{"formula": "NaLi2P (sodium lithium phosphide)", "sg": "No. 225", "xc": "DFT (PBEsol)", "V/N [Å³ per atom]": 15}
{"formula": "Co-Al compound CoAl7", "sg": "No. 10", "xc": "MACE-MPA-0 (machine-learned potential)", "K0 [GPa]": 93}
{"formula": "ZnIn4P4Se", "sg": "No. 160", "xc": "HSE06 hybrid DFT", "calculated direct gap Eg,dir [eV]": 1.339}
{"formula": "Y2AuAg", "sg": "Amm2", "xc": "DFT (PBEsol)", "remark": "without LO-TO splitting", "highest optical phonon frequency at Γ [1/cm]": 159}
{"formula": "N", "sg": "C2/c", "case": "at 2 GPa", "xc": "rVV10", "relative volume change [%]": -20.62}
{"formula": "BaMgZnGa2", "sg": "I-4m2", "case": "+2% uniaxial strain along [110]", "xc": "MACE-MPA-0 (machine-learned potential)", "remark": "without LO-TO splitting", "highest optical phonon frequency at Γ [1/cm]": 207}
{"formula": "CdSnN2", "sg": "I-42d", "case": "on the lattice of CdGeN2", "xc": "PET-MAD-S 1.6 (machine-learned potential)", "frequency of the lowest Γ-point optical mode (negative values denote imaginary frequencies) [1/cm]": 93.80}
{"formula": "Mg-Pd-Al compound Mg2Pd2Al", "sg": "No. 71", "xc": "DFT (PBEsol)", "K0 [GPa]": 93}
{"formula": "Ba2MoO4 (barium molybdenum oxide)", "sg": "No. 139", "xc": "HSE06 hybrid DFT", "calculated band gap [eV]": 0.0}
{"formula": "calcium chloride", "sg": "No. 225", "xc": "DFT (PBEsol)", "V/N [Å³ per atom]": 24, "expt.": "CaCl2 (Pnnm): volume = 28.09 Å³/atom (diffraction)"}
{"formula": "Y2AgSi (yttrium silver silicide)", "sg": "No. 225", "xc": "HSE06 hybrid DFT", "V/N [Å³ per atom]": 22}
{"formula": "Zn6SeSTe4", "sg": "No. 23", "xc": "Stillinger-Weber (force field)", "remark": "doubtful: it relaxed to a cell whose proportions differ from the given one's by over 8%", "frequency of the lowest Γ-point optical mode (negative values denote imaginary frequencies) [1/cm]": 48.80}
{"formula": "Y-Cu-Ag-Sn compound Y2CuAgSn", "sg": "No. 38", "xc": "DFT (PBEsol)", "Debye temperature derived from elastic moduli [K]": 252.9}
{"formula": "MoOBr2I2", "sg": "No. 12", "case": "-0.75% equibiaxial strain in (001)", "xc": "HSE06 hybrid DFT", "density of states N(E) averaged over approximately EF ± 0.2 eV [states/eV per atom]": 0.159}
{"formula": "magnesium hexafluoroantimonate", "sg": "No. 2", "xc": "HSE06+D3(BJ)", "V/N [Å³ per atom]": 13}
{"formula": "barium metavanadate", "sg": "No. 12", "xc": "DD-r²SCANH+SOC", "calculated band gap [eV]": 5.9}
{"formula": "Ta2W2Al", "sg": "I4/mmm", "case": "on the lattice of Ta2W2Cu", "xc": "r2SCAN meta-GGA", "density of states N(E) averaged over approximately EF ± 0.2 eV [states/eV per atom]": 0.781}
{"formula": "hcp Ru", "sg": "P63/mmc", "case": "+1.5% uniaxial strain along [0001]", "xc": "N12", "frequency of the lowest Γ-point optical mode (negative values denote imaginary frequencies) [1/cm]": 187.6}
{"formula": "ordered Mg0.75Zn0.25O", "sg": "No. 221", "case": "+2% equibiaxial strain in (001)", "xc": "revTPSS", "V/N [Å³ per atom]": 10}
{"formula": "Fe-Pt-Ga compound Fe2Pt2Ga", "sg": "No. 12", "xc": "MACE-MPA-0 (machine-learned potential)", "largest normal-mode wavenumber at the simulation cell's Brillouin-zone center [1/cm]": 198.8}
{"formula": "cuprite (cuprous oxide)", "xc": "B3LYP", "calculated band gap [eV]": 2.5, "expt.": "band gap = 2.1 eV (cuprite)"}
{"formula": "ordered Ge0.375Si0.625", "sg": "No. 160", "case": "+1.6% [0001] uniaxial strain, lateral dimensions fixed", "xc": "Tersoff (force field)", "frequency of the lowest Γ-point optical mode (negative values denote imaginary frequencies) [1/cm]": 79.97}
{"formula": "HfZr3C4", "sg": "I4/mmm", "xc": "HSEsol", "density of states N(E) averaged over approximately EF ± 0.2 eV [states/eV per atom]": 0.087}
{"formula": "wurtzite boron phosphide", "sg": "No. 186", "case": "+1.6% [0001] uniaxial strain, lateral dimensions fixed", "xc": "GFN1-xTB (tight binding)", "calculated band gap [eV]": 2.4, "expt.": "unstrained BP (F-43m): band gap = 2.0 eV (300 K)"}
{"formula": "CdI2-type GeI2", "sg": "P-3m1", "xc": "rVV10", "V/N [Å³ per atom]": 36, "expt.": "GeI2 (P-6m2): volume = 32.94 Å³/atom (diffraction)"}
{"formula": "NaYRuH6", "sg": "F-43m", "xc": "revTPSS", "electron effective mass m* [m_0]": 0.70}
{"formula": "Be2Ge2P3Bi", "sg": "No. 5", "xc": "DFT (PBEsol)", "K0 [GPa]": 76}
{"formula": "Rh-Ag-In compound Rh2AgIn", "sg": "No. 123", "xc": "PET-OMat-S (machine-learned potential)", "modulus of rigidity (Hill average) [GPa]": 42.66, "VRH-averaged elastic modulus E [GPa]": 116.3, "second-order elastic constant C11 [GPa]": 162.2, "second-order elastic constant C12 [GPa]": 141.3, "second-order elastic constant C13 [GPa]": 127.0, "second-order elastic constant C33 [GPa]": 161.3}
{"formula": "GaAl2N3 (gallium aluminum nitride)", "sg": "No. 119", "case": "-4.5% [001] uniaxial strain, lateral dimensions fixed", "xc": "PBE0", "calculated direct gap Eg,dir [eV]": 5.668, "expt.": "GaAl2N3 (alloy, P63mc): band gap = 4.87 eV (film, optical transmittance and reflectance)"}
{"formula": "K2MgCdP2", "sg": "P-4m2", "xc": "vdW-DF-C09", "calculated direct gap Eg,dir [eV]": 1.091}
{"formula": "Sr2TlInCl2Br4", "sg": "No. 6", "xc": "WC", "remark": "doubtful: it includes the strain energy of another functional's geometry", "ΔHf [eV/atom]": -1.7}
{"formula": "strontium aluminum tantalate", "sg": "No. 123", "xc": "HSE06 hybrid DFT", "calculated direct gap Eg,dir [eV]": 3.095}